Computed values

With DFT-PBEsol, we obtain for trigonal MnNbP2 (P-3m1) a cell volume per atom of 13.9 Å³ per atom.
Calculations on orthorhombic ZrW2TiSi4 (Pmm2) ((100) biaxial strain, ε = +0.5%) with DFT (LDA) yield a cell volume per atom of 15.3 Å³ per atom.
Calculations on hexagonal Pd2PtNiGe2 (P-6m2) with PET-OMat-S (machine-learned potential) yield a cell volume per atom of 14.8 Å³ per atom.
Calculations on NbNiAl2 (I-4m2) (+2% uniaxial strain along [100]) with DFT-PBE yield a cell volume per atom of 14.9 Å³ per atom.
Calculations on trigonal GeSi4C5 (P3m1) with DFT-PBE yield a cell volume per atom of 10.8 Å³ per atom.
With GFN1-xTB (tight binding), we obtain for trigonal W2S3Se (P-3m1) ((0001) biaxial strain, ε = +1.2%) a cell volume per atom of 17.8 Å³ per atom.
With WC, we obtain for Ruddlesden-Popper Sr2TiO4 (I4/mmm) a cell volume per atom of 13.5 Å³ per atom. In experiments on it, the volume is 13.58 Å³/atom (diffraction).
With PET-OMAD-S (machine-learned potential), we obtain for Ti5V2C2N5 (R3m) (-1.5% biaxial strain in the (0001) plane) a cell volume per atom of 9.0 Å³ per atom.
With DFT-PBEsol, we obtain for Mg4CdZnO6 (P2/m) (at 8 GPa) a cell volume per atom of 9.6 Å³ per atom.
With DFT-PBEsol, we obtain for cubic Sn (Fd-3m) (under an applied pressure of 8 GPa) a cell volume per atom of 30.3 Å³ per atom. Measurements on Sn (Fd-3m) at ambient pressure find a volume of 34.19 Å³/atom (diffraction).
Calculations on niggliite (PtSn) (under uniaxial strain of -1.5% in the [0001] direction) with PET-MAD-S 1.6 (machine-learned potential) yield a cell volume per atom of 20.1 Å³ per atom. When unstrained PtSn (P63/mmc) is measured, the volume is 19.91 Å³/atom (diffraction).
With PBE+D3(BJ), we obtain for monoclinic Al2PCl2Br (P2/m) a cell volume per atom of 26.3 Å³ per atom.
Calculations on tetragonal Pb2HfSnO6 (P4/mmm) (under an applied pressure of 5 GPa) with revTPSS yield a cell volume per atom of 13.4 Å³ per atom.
Calculations on trigonal MnZnTe2 (P-3m1) with optB88-vdW (remark: not the ground state) yield a cell volume per atom of 24.8 Å³ per atom.
Calculations on B2 InRh with DFT-PBEsol yield a cell volume per atom of 16.2 Å³ per atom. When it is measured, the volume is 16.32 Å³/atom (diffraction).
Calculations on Sn4SiGe3 (Pm) with DFT-PBEsol yield a cell volume per atom of 28.1 Å³ per atom.
Calculations on cubic Cd4Te3Se (P-43m) ((111) biaxial strain, ε = -3%) with PET-OMAD-S (machine-learned potential) yield a cell volume per atom of 31.6 Å³ per atom.
With DFT-PBE, we obtain for Hf2Zr2NbN5 (I4/mmm) a cell volume per atom of 11.7 Å³ per atom.
With DFT-PBEsol, we obtain for orthorhombic Ru2P (Pnma) a cell volume per atom of 12.9 Å³ per atom. Measurements on it find a volume of 13.09 Å³/atom (diffraction).
Calculations on hexagonal MoRu3 (P6_3/mmc) with DFT-PBE yield a cell volume per atom of 14.2 Å³ per atom.
With DFT (LDA), we obtain for cubic SnO (Fm-3m) a cell volume per atom of 15.7 Å³ per atom. In experiments on SnO (P4/nmm), the volume is 17.46 Å³/atom (diffraction).
With DFT-r2SCAN, we obtain for rhombohedral Cs2LiInCl6 (R-3m) ((0001) biaxial strain, ε = -0.8%) a cell volume per atom of 27.8 Å³ per atom. Measurements on unstrained Cs2LiInCl6 (R-3m) find a volume of 28.02 Å³/atom (diffraction).
Calculations on rhombohedral Ga4TeSe2S (R3m) (under uniaxial strain of -2.25% in the [11-20] direction) with PET-MAD-S 1.6+D3(BJ) (machine-learned potential) yield a cell volume per atom of 24.6 Å³ per atom.
Calculations on cristobalite-type BPO4 (I-4) ((001) biaxial strain, ε = -1%) with PBE+D3(BJ) yield a cell volume per atom of 10.5 Å³ per atom. When unstrained BPO4 (I-4) is measured, the volume is 10.38 Å³/atom (diffraction).
With DFT-PBEsol, we obtain for rhombohedral GaInPSb (R3m) (under uniaxial strain of +0.8% in the [0001] direction) a cell volume per atom of 27.0 Å³ per atom.
Calculations on orthorhombic WMo3Ir2Pt2 (Pmm2) (under uniaxial strain of +3.6% in the [010] direction) with PET-OMAD-S (machine-learned potential) yield a cell volume per atom of 15.0 Å³ per atom.
With DFT-r2SCAN, we obtain for trigonal AuNiSn2 (P3m1) a cell volume per atom of 19.7 Å³ per atom.
With DFT (LDA), we obtain for rhombohedral MgZn4O5 (R3m) a cell volume per atom of 11.6 Å³ per atom.
With PBE+D3(BJ), we obtain for cinnabar-phase CdTe a cell volume per atom of 30.3 Å³ per atom. In the lab, CdTe (F-43m) shows a volume of 34.01 Å³/atom (diffraction).
Calculations on monoclinic Nb2AsP (Cm) with PET-MAD-S 1.6 (machine-learned potential) yield a cell volume per atom of 16.8 Å³ per atom.
With DFT-PBE, we obtain for trigonal GaAlAs2 (P3m1) a cell volume per atom of 23.7 Å³ per atom.
Calculations on YInGa4Al2N8 (Cm) with DFT-PBE yield a cell volume per atom of 12.7 Å³ per atom.